| formula | space group | case | functional | remark | result | observed |
|---|---|---|---|---|---|---|
| ScHf₄Cu | P4/mmm, #123 | - | HSE03 | - | average DOS within approximately ±0.2 eV of the Fermi level 0.705 states/eV per atom | - |
| In2Al2N3Sb | Pm | - | LDA | - | V/N 16.2 A^3/atom | - |
| MgCd3Hg2Se6 | P3m1 | - | HSE06 | - | calculated band gap 0.80 eV | - |
| ZrHf2B6 | P6/mmm | - | LDA | - | average DOS within approximately ±0.2 eV of the Fermi level 0.082 states/eV per atom | - |
| Cu2Ga2Ge | P-3m1 | - | r²SCAN | doubtful: two programs disagree under PBEsol | unit-cell parameter c 5.218 Å | - |
| Pb₃Ge₅ | R3m, #160 | - | PBEsol | - | enthalpy of formation 0.20 eV per atom | - |
| Mg₂Si | Fm-3m, #225 | -3.6% axial strain in the [001] direction | r²SCAN | - | calculated smallest valence-to-conduction band gap at the same k-point 2.371 eV | unstrained Mg2Si (Fm-3m): smallest direct gap 2.17 eV (roughly, at 77 K, by reflectivity) |
| YCuAg | Cmcm | - | r2SCAN+rVV10 | - | enthalpy of formation -0.24 eV per atom | - |
| Zr₅Co | P4/mmm, #123 | shear strain of +4.5% between the [100] and [001] directions | HSEsol | - | average DOS within approximately ±0.2 eV of the Fermi level 0.785 states/eV per atom; E(ε) − E(0) 6.697 meV atom⁻¹; τ 2.425 GPa | - |
| SrInGe | C2/m, #12 | - | HSE06 | - | average DOS within approximately ±0.2 eV of the Fermi level 0.171 states/eV per atom | - |
| MoO₃-II | - | - | rVV10 | without LO-TO splitting | highest Γ-point phonon frequency 994 cm^-1 | MoO3 (Pnma): highest zone-centre phonon 1004 cm⁻¹ (298 K, b_u Mo-O1 stretch, infrared spectroscopy) |
| PdNiCu₄ | P4/mmm, #123 | - | LDA | - | average DOS within approximately ±0.2 eV of the Fermi level 0.444 states/eV per atom | - |
| YTiZr | P3m1, #156 | - | HSE06 | - | V/N 24.0 A^3/atom | - |
| WRhCu₂ | P4/mmm, #123 | - | HISS | doubtful: it relaxed to a cell whose proportions differ from the given one's by over 8% | frequency of the lowest Γ-point optical mode (negative values denote imaginary frequencies) 102.1 cm^-1 | - |
| Ca₂AgAl₇ | P4mm, #99 | - | HSE06 | - | average DOS within approximately ±0.2 eV of the Fermi level 0.178 states/eV per atom | - |
| RbGaBr2Cl | P-1 | - | LDA | - | V/N 31.4 A^3/atom | - |